First-principles data

r2SCAN+rVV10 gives rhombohedral Cd3MgF6 (No. 155) an energy of formation of -2.54 eV per atom.
DFT-r2SCAN predicts that LiZn12 (I4/mmm) has an energy of formation of -0.04 eV per atom.
r2SCAN+rVV10 predicts that hexagonal BaLiP (No. 187) has an energy of formation of -1.07 eV per atom.
DFT-r2SCAN gives hexagonal MgLi3B4 (No. 187) an energy of formation of -0.15 eV per atom.
DFT-r2SCAN predicts that rhombohedral Pd3Se8 (No. 148) has an energy of formation of -0.23 eV per atom.
r2SCAN+rVV10 gives tetragonal Ni2TlTe2 (No. 139) an energy of formation of -0.18 eV per atom.
DFT-r2SCAN gives trigonal Ga19Na6N18 (No. 156) an energy of formation of -0.51 eV per atom.
r2SCAN+rVV10 gives Tl5Se2I (I4/mcm) an energy of formation of -0.51 eV per atom. In the lab, Tl5Se2I (I4/mcm) shows a formation enthalpy of -0.4473 eV/atom (298 K, EMF).
DFT-r2SCAN gives tetragonal AuLi2K3 (No. 129) an energy of formation of -0.17 eV per atom.
DFT-r2SCAN predicts that trigonal Ca2SrP2 (No. 164) has an energy of formation of -1.35 eV per atom.
r2SCAN+rVV10 gives trigonal MgSn2B2O6 (No. 147) an energy of formation of -2.31 eV per atom.
r2SCAN+rVV10 predicts that orthorhombic Al3In2K2F13 (No. 65) has an energy of formation of -3.33 eV per atom.
DFT-r2SCAN predicts that tetragonal TaNa2KSe4 (No. 121) has an energy of formation of -1.22 eV per atom.
DFT-r2SCAN gives LaAcO2Te (P4/mmm) an energy of formation of -3.29 eV per atom.
DFT-r2SCAN gives NaMgF3 (I4/mcm) an energy of formation of -3.49 eV per atom. Measurements on NaMgF3 (Pnma) find a formation enthalpy of -1716 kJ/mol, or -3.557 eV/atom (298 K).
DFT-r2SCAN predicts that Ti2Re (I4/mmm) has an energy of formation of -0.32 eV per atom.
DFT-r2SCAN gives orthorhombic ZrRb4Te3Se (No. 62) an energy of formation of -1.34 eV per atom.
DFT-r2SCAN predicts that tetragonal HfScON (No. 123) has an energy of formation of -2.45 eV per atom.
DFT-r2SCAN gives monoclinic Nb8Ca3Sr4O24 (No. 6) an energy of formation of -3.09 eV per atom.
r2SCAN+rVV10 predicts that KNaO (P4/nmm) has an energy of formation of -1.30 eV per atom.
DFT-PBE predicts that Nb6V7 (R-3m) has an energy of formation of -0.02 eV per atom.
DFT-r2SCAN gives orthorhombic Al4RuMoLi2 (No. 65) an energy of formation of -0.27 eV per atom.
DFT-r2SCAN gives orthorhombic TiGe2 (No. 63) an energy of formation of -0.40 eV per atom.
DFT-r2SCAN gives tetragonal SnHgNa2S4 (No. 121) an energy of formation of -0.78 eV per atom.
DFT-r2SCAN predicts that SrN (C2/m) has an energy of formation of -0.68 eV per atom.
r2SCAN+rVV10 predicts that LuAlC (Cmcm) has an energy of formation of -0.58 eV per atom.
r2SCAN+rVV10 predicts that Cd2P2Se6 (R-3) has an energy of formation of -0.41 eV per atom.
DFT-PBE predicts that SrPd3B (Pm-3m) has an energy of formation of -0.46 eV per atom.
r2SCAN+rVV10 predicts that CaI3(SCN) (P-1) has an energy of formation of -0.63 eV per atom.
DFT-HSE06 predicts that orthorhombic AcYO2Te (No. 63) has an energy of formation of -3.12 eV per atom.
DFT-HSE06 gives aktashite (Hg3Cu6As4S12) an energy of formation of -0.28 eV per atom.
r2SCAN+rVV10 gives CdAlSbSe (Pmn21) an energy of formation of -0.51 eV per atom.